Simulation summary

With DFT (r2SCAN), we obtain for a (010)-oriented surface of beta-AuSe (slab thickness = 7.5 Å) an electron affinity of 5.0 eV. Calculations on the (110) surface of Pt in Fm-3m (4.2 Å film) with DFT (PBEsol) yield an average DOS within approximately ±0.2 eV of the Fermi level of 2.566 states/eV per atom. Calculations on P incorporated on the O sublattice (next to 3 Sn) in hexagonal zinc tin oxide (Zn₂Sn₃O₈) in P6₃mc, no. 186 (1/16 substitution) with DFT-LDA yield a computed electronic gap between occupied and empty levels of 0.000 eV. Calculations on a (10-10)-oriented surface of trigonal molybdenum chromium nitride (Mo₃CrN₄) in P-3m1, no. 164 (slab thickness = 12.3 Å) with PET-OMat-S (machine-learned potential) yield a γ_surf of 1.7 J/m2. Calculations on a (0001)-oriented surface of C40 Sn₂Hf (slab thickness = 5.1 Å) with DFT (r2SCAN) (remark: doubtful: it includes the strain energy of another functional's geometry) yield a γ_surf of 1.2 J/m2. With DFT (PBE), we obtain for trigonal intermetallic TaNbAl₁₀ in P312, no. 149 (remark: doubtful) an average DOS within approximately ±0.4 eV of the Fermi level of 0.489 states/eV per atom. Calculations on a free-standing 2D crystal of trigonal titanium sulfide (TiS₂) in P-3m1, no. 164 (layer count 2) with PBE+D3(BJ) yield a nearest-neighbor distance averaged over all atoms of 2.411 Å, a height difference Δz between the highest and lowest atoms of 8.457 Å and an average layer-to-layer distance of 5.588 Å. With DFT (r2SCAN), we obtain for a (010)-oriented surface of monoclinic Al₃GaIn₂P₃As₃ in Cm, no. 8 (slab thickness = 12.1 Å) a computed minimum direct band gap of 1.822 eV. Calculations on a (11-20)-oriented surface of trigonal BAlAsSb in P3m1, no. 156 (slab thickness = 7.5 Å) with DFT (PBEsol) yield an E_vac − E_VBM of 4.5 eV. Calculations on cubic magnesium cadmium oxide (MgCd₃O₄) in P-43m, no. 215 with DFT (PBEsol) yield an average volume per atom of 15 A^3/atom. Calculations on tetragonal intermetallic TiNbW₂Al₁₂ in I4/mmm, no. 139 with DFT (PBE) yield an average DOS within approximately ±0.4 eV of the Fermi level of 0.317 states/eV per atom. Calculations on the (001) surface of TaSi2 in I4/mmm (4.1 Å film) with DFT (PBEsol) yield a WF of 4.4 eV. Experiment gives TaSi2 (P6222) a work function of 4.71 eV (298 K). With WC, we obtain for the (10-10) surface of AgNiSn2 in P-3m1 (3.6 Å film) (remark: doubtful: it includes the strain energy of another functional's geometry) a γ_surf of 0.9 J/m2. Calculations on Ga incorporated on the Si sublattice in rhombohedral Ge₃Si₃N₈ in R3, no. 146 (1/6 substitution) with DFT (PBEsol) (remark: doubtful) yield a net spin magnetisation per cell of 0.026 μ_B and a highest spin magnetic moment among all atomic sites of 0.083 μ_B. Calculations on Sc2AlN3 in C2/m with DFT (PBE) (remark: doubtful) yield a total (electronic + ionic) dielectric constant of 170. With MACE-MPA-0 (machine-learned potential), we obtain for trigonal In₂BAs₃ in P3m1, no. 156 an average volume per atom of 25 A^3/atom. Calculations on hexagonal tantalum phosphide (TaP) in P-6m2, no. 187 with DFT (PBEsol) yield an average volume per atom of 16 A^3/atom. Calculations on a neutral O vacancy in alpha-TeO₂ (24-atom host supercell) with hybrid DFT (HSE06) yield a computed widest gap in the density of states around EF of 2.413 eV and a computed electronic gap between occupied and empty levels of 2.413 eV. In the lab, undoped TeO2 (α, P41212) shows an optical gap of 3.75 eV. With DFT-LDA, we obtain for VCrO₄-III an average volume per atom of 11 A^3/atom. In the lab, it shows a volume of 11.38 Å³/atom (diffraction). With DFT (PBE), we obtain for Au incorporated on the Ag sublattice (site 1 of 3) in orthorhombic intermetallic Ag₂CuSn in Pmm2, no. 25 (6.25% Au doping) a lattice parameter a of 4.697 Å, a b-axis length of 6.020 Å, a c-axis lattice parameter of 5.071 Å, a mean dopant–neighbour distance over the 12 closest atoms of 2.938 Å and a volume change per atom of 0.044 %. With DFT (PBE), we obtain for a (100)-oriented surface of monoclinic MgSiO₃ in C2/m, no. 12 (slab thickness = 6.3 Å) an E_vac − E_VBM of 7.7 eV. Calculations on a free-standing 2D crystal of rhombohedral Sb₂S₃ in R-3m, no. 166 (layer count 3) with rev-vdW-DF2 yield a hole conductivity effective mass (directional harmonic mean) of 2.932 m_e. Calculations on orthorhombic Si₅C₂Ge₃ in Imm2, no. 44 with DFT (PBEsol) yield a lattice parameter a of 3.495 Å, a b-axis length of 18.55 Å, a c-axis lattice parameter of 4.943 Å, a calculated density of 3.962 g/cm^3, a nearest-neighbor distance averaged over all atoms of 2.093 Å and a shortest interatomic contact of 1.933 Å. With PET-MAD-S 1.6+D3(BJ) (machine-learned potential), we obtain for the (11-20) surface of CdHgSTe in P3m1 (6.7 Å film) a γ_surf of 0.3 J/m2. Calculations on tetragonal magnesium zinc fluoride (MgZnF₄) in I4₁md, no. 109 with SevenNet-l3i5 (machine-learned potential) yield a vt (polycrystal) of 3.245 km s⁻¹ and a Debye temperature from elastic constants of 475.1 K. With PBE0, we obtain for monoclinic Ga₃In₃P₂Sb₄ in Cm, no. 8 (remark: doubtful: the step to a band edge, which was taken from another method's bands, may not hold here) a computed Eg of 0.0 eV. Calculations on a (100)-oriented surface of orthorhombic Na₂TeO₃ in Pma2, no. 28 (slab thickness = 21.2 Å) with DFT (PBE) yield an E_vac − E_VBM of 4.2 eV. With PBE+D4, we obtain for a neutral S vacancy (site 4 of 6) in trigonal cadmium mercury sulfide (Cd₂HgS₃) in P3m1, no. 156 (relative to the pure elements, supercell of 36 atoms) (remark: doubtful: it includes the strain energy of another functional's geometry) a formation energy E_f of 1.9 eV. With DFT (PBEsol), we obtain for a (10-10)-oriented surface of rhombohedral intermetallic LuY in R-3m, no. 166 (slab thickness = 5.0 Å) a γ_surf of 1.2 J/m2. With TPSS, we obtain for tetragonal barium bismuth niobium oxide (Ba₂BiNbO₆) in I4/m, no. 87 (remark: doubtful: it includes the strain energy of another functional's geometry) an E_f of -2.5 eV/atom. With DFT-LDA, we obtain for a (110)-oriented surface of orthorhombic potassium selenide (K₂Se₃) in Cmc2₁, no. 36 (slab thickness = 12.0 Å) an E_vac − E_VBM of 4.4 eV. With DFT (PBEsol), we obtain for a neutral C interstitial in hcp Ru in P63/mmc (36-atom cell) an average DOS within approximately ±0.4 eV of the Fermi level of 0.768 states/eV per atom.